Simulation summary

- tetragonal Pt$_4$W [I4/m]: EAM (force field) volume 15.7 Å³/atom
- monoclinic HfSn$_3$SSe$_7$ [Cm], +1% axial strain in the [010] direction: GW (G0W0 from r2SCAN) calculated smallest direct gap 1.105 eV
- monoclinic MnSO$_4$ [C2/c]: PBEsol (remark: not the ground state) volume 13.4 Å³/atom; vs measured: MnSO4 (Cmcm): volume 12.09 Å³/atom (diffraction)
- trigonal IrSeF [P3m1], in the IrSF lattice: rev-vdW-DF2 shear modulus (Hill average) 34.72 GPa, Young's modulus (Hill average) 92.95 GPa, elastic constant C11 199.4 GPa, elastic constant C12 85.67 GPa, elastic constant C13 70.81 GPa
- SnCdSeTe [R3m], on the lattice of SnGeSeTe: r2SCAN+rVV10 density of states within about 0.2 eV of the Fermi level 0.097 states/eV per atom
- B1 LiCl: LDA calculated band gap 6.49 eV; vs measured: band gap 9.4 eV (rock salt, mostly low-temperature values)
- C14H16Cl2N2O6 [P-1], -1.2% biaxial strain in the (100) plane: r2SCAN+D4 (remark: doubtful) mean electron effective mass 9.16 m_e
- tetragonal Li$_2$SrO$_2$ [I4$_1$/amd]: HSE06 lattice constant a 5.228 Å, lattice constant c 9.974 Å, density 3.252 g/cm³, mean distance to the nearest neighbour 1.942 Å
- hexagonal ordered NaSe$_{0.5}$S$_{0.5}$ [P6$_3$mc], +0.8% equibiaxial strain in (10$\bar{1}$0): GLLB-SC mean electron effective mass 0.49 m_e
- cubic Bi$_4$SnCd$_3$Cu$_4$ [P$\bar{4}$3m]: rSCAN (remark: doubtful: it includes the strain energy of another functional's geometry) formation energy 0.11 eV/atom
- tetragonal HfFeMnSi$_2$ [I$\bar{4}$m2]: PET-OMat-S (machine-learned potential) lowest optical phonon at the zone centre (negative if imaginary) 133.6 cm⁻¹
- RbVP2O8 [C2/m]: PBEsol formation energy -2.33 eV/atom